Calculated properties

compound  space group  system  measured  theory  result
rhombohedral CCl₂Sc₂  R3̄m, no. 166  -  -  r2SCAN+rVV10  atomic volume 18 Å^3/atom
hexagonal LaPt(112̄1) surface  P6̄m2, no. 187  -  -  r2SCAN+rVV10  E_surf 0.8 J m-2
cubic DyGa₃  Pm3̄m, no. 221  -  volume = 19.48 Å³/atom (diffraction)  BEEF-vdW  atomic volume 20 Å^3/atom
20% GaSe-alloyed InSe:Cd (N_Cd = 10^17 cm⁻³, T_growth = 325 °C, anion share = 0.6)  -  -  -  Ours   (r2SCAN)  log10 of the hole concentration in cm⁻³ 16.91; log10 of the number of compensating elementary charges per cm³ 14.04; supersaturation of the dopant 0.180 eV
ThAsSe  P4/nmm  (001) surface  -  r2SCAN+rVV10  E_surf 0.6 J m-2
monoclinic Na₂MoO₄ (disodium molybdate)  C2/m, no. 12  -  Na2MoO4 (Fd-3m): volume = 13.50 Å³/atom (298 K, diffraction)  r2SCAN meta-GGA  atomic volume 14 Å^3/atom
rhombohedral Ba₂C₆Cs₂Mg₃O₁₈  R3̄, no. 148  -  -  HSE06+D3  atomic volume 13 Å^3/atom
orthorhombic RhSSb  Pmn2₁, no. 31  -  RhSSb (pyrite type, P213): density = 7.79 g/cm³ (298 K, ordered, X-ray density)  r2SCAN+rVV10  ρ_calc 7.45 g/cc; cohesive energy 4.56 eV/atom
tetragonal Ac₂AsScSi  P4/nmm, no. 129  -  -  r2SCAN meta-GGA  E_form -1.1 eV/atom
monoclinic BiGeScTe₄  P2₁/m, no. 11  -  -  r2SCAN+rVV10  exfoliation energy 28.9 meV/Å²; exfoliation energy per unit area without the van der Waals term 13.1 meV/Å²
alpha-dicalcium diphosphate  -  -  Ca2P2O7 (phase not stated): optical gap = 8.3 eV  DD-r2SCANH  calculated bandgap 9.7 eV
hexagonal AuGaZr(0001) surface  P6̄m2, no. 187  -  -  RPBE  Ead of H using RPBE -0.50 eV
Rh on Rh(100), at 530 K and 0.02 ML/s  -  -  -  VASP (PBE)  terrace diffusion barrier 0.800 eV; Ea for step descent 1.03 eV; log10 of the number of islands per cm² 12.27; relative exposed seed area (1 ML deposited) 31.0 %; proportion of atoms entering the seed by place exchange 0.0 %
monoclinic H₄O₄PbSr(001) surface  P2, no. 3  -  -  r2SCAN+rVV10  E_surf 0.2 J m-2
tetragonal Be₉Br₂Se₂Te₆  P4̄m2, no. 115  -  -  r2SCAN+rVV10  E_form -0.6 eV/atom
orthorhombic AlBaCu₄  Cmmm, no. 65  -  -  r2SCAN meta-GGA  net magnetization 0.0 μB/atom